Calculated properties

[RPBE] zinc-blende HgSe (F-43m), on the lattice of CdSe: Hill shear modulus = 12.78 GPa, VRH Young's modulus = 35.26 GPa, C44 = 21.12 GPa [experimental value: unstrained HgSe (F-43m): shear modulus = 14.8 GPa (isotropic average of measured elastic constants), C44 = 23 GPa (single crystal)]